First-principles data

Ag4Te3 (R-3m) was studied in PET-MAD-S 1.6 (machine-learned potential), where its mean atomic volume equals 25 Å³ per atom.
Within PET-OMat-S (machine-learned potential), Al5AsSb4 (R3m) is found to have a mean atomic volume of 29 Å³ per atom.
Within SevenNet-l3i5 (machine-learned potential), TiSO (Cmmm) is found to have a mean atomic volume of 14 Å³ per atom.
CoAgCaAs2 (I-4m2) was studied in DFT (PBEsol) (remark: not the ground state), where its mean atomic volume equals 18 Å³ per atom.
Within r²SCAN+rVV10, Mo3Co3Ge2Si2 (Pm) is found to have a mean atomic volume of 14 Å³ per atom.
In4TeSeS2 (Cm) was studied in PET-MAD-S 1.6+D3(BJ) (machine-learned potential), where its mean atomic volume equals 30 Å³ per atom.
K2TaNbO6 (Fm-3m) was studied in revTPSS, where its mean atomic volume equals 13 Å³ per atom.
Within DFT (r2SCAN), Ca2Ge (Pnma) is found to have a mean atomic volume of 28 Å³ per atom. Measurements on Ca2Ge (P63mc) find a volume of 31.39 Å³/atom (diffraction).
Ti3ZrN4 (Cmmm) was studied in DFT (r2SCAN), where its mean atomic volume equals 10 Å³ per atom.
Within DFT (PBE), Al4As2PSb (Pm) is found to have a mean atomic volume of 24 Å³ per atom.
CuNbO3 (C2/m) was studied in AM05, where its mean atomic volume equals 15 Å³ per atom.
SnSiO4 (Pmn21) was studied in MACE-MPA-0 (machine-learned potential), where its mean atomic volume equals 10 Å³ per atom.
Within DFT (PBEsol), GaInSbP (I212121) is found to have a mean atomic volume of 27 Å³ per atom.
HfNF (Pmn21) was studied in DFT (PBE), where its mean atomic volume equals 14 Å³ per atom.
Within DFT (PBE), rock-salt ScN (Fm-3m) is found to have a mean atomic volume of 11 Å³ per atom. In experiments on it, the volume is 11.39 Å³/atom (diffraction).
Ni6Pt (C2/m) was studied in MEAM (force field), where its mean atomic volume equals 12 Å³ per atom.
Hf2S2TeSe (P-1) was studied in r²SCAN+D3(BJ), where its mean atomic volume equals 25 Å³ per atom.
cubic antiperovskite AuK3O was studied in DFT (PBEsol), where its mean atomic volume equals 28 Å³ per atom. When AuK3O (Pm-3m) is measured, the volume is 28.78 Å³/atom (diffraction).
rhombohedral WS2 was studied in PET-OMAD-S+D3(BJ) (machine-learned potential), where its mean atomic volume equals 16 Å³ per atom. Experiment gives it a volume of 17.74 Å³/atom (diffraction).
Sn2GeC3Si4 (Cm) was studied in DFT (r2SCAN), where its mean atomic volume equals 16 Å³ per atom.
Ca4Bi2O (I4/mmm) was studied in PBEsol+D3(BJ), where its mean atomic volume equals 25 Å³ per atom.
AlIn2ScN4 (P2/m) was studied in DFT (PBE), where its mean atomic volume equals 11 Å³ per atom.
NbTiBa2S6 (P-3m1) was studied in DFT (LDA), where its mean atomic volume equals 22 Å³ per atom.
Within DFT (PBE), TiZrCS (R3m) is found to have a mean atomic volume of 14 Å³ per atom.